Calculated properties

Task: estimate the PBEsol result for RhHfP (Pnma, #62) (biaxial ε_∥ = +3%, (001) plane).
Answer: volume 15.3 Å³/atom

Q: What does PBEsol give for Al4BP5 (I-4m2)?
A: The hole mass (harmonic mean over directions) is 0.350 m_e.

Task: estimate the r2SCAN result for Sc4P2SbAsO16 (Immm, #71).
Answer: volume 10.4 Å³/atom

Q: What does PBEsol+D3(BJ) give for arsenic monosulfide (Fm-3m, #225) (remark: doubtful: it includes the strain energy of another functional's geometry)?
A: The energy relative to the C2/c structure is 59.98 meV/atom.

Task: estimate the BLYP result for Ag2RuO2F4 (C2/m, #12) (biaxial ε_∥ = -3%, (010) plane).
Answer: calculated smallest direct gap 0.884 eV

Task: estimate the MACE-MPA-0 (machine-learned potential) result for zinc selenide (P42/mnm, #136) (biaxial ε_∥ = -1.5%, (100) plane).
Answer: volume 24.7 Å³/atom
As measured, unstrained ZnSe (F-43m) has a volume of 22.55 Å³/atom (diffraction).

Q: What does r2SCAN give for MoRaF6 (R-3m, #166) (biaxial ε_∥ = -2%, (11-20) plane) (remark: doubtful: the cells may be in different spin or electronic states, so their differences needn't come from the stated change)?
A: The energy relative to the unstrained cell is -11.50 meV/atom.

Q: What does MACE-MPA-0 (machine-learned potential) give for α-boron oxide (P3121, #152) (-1.5% uniaxial deformation along [0001])?
A: The energy relative to the unstrained cell is 0.171 meV/atom and the uniaxial stress, positive in tension is -0.364 GPa.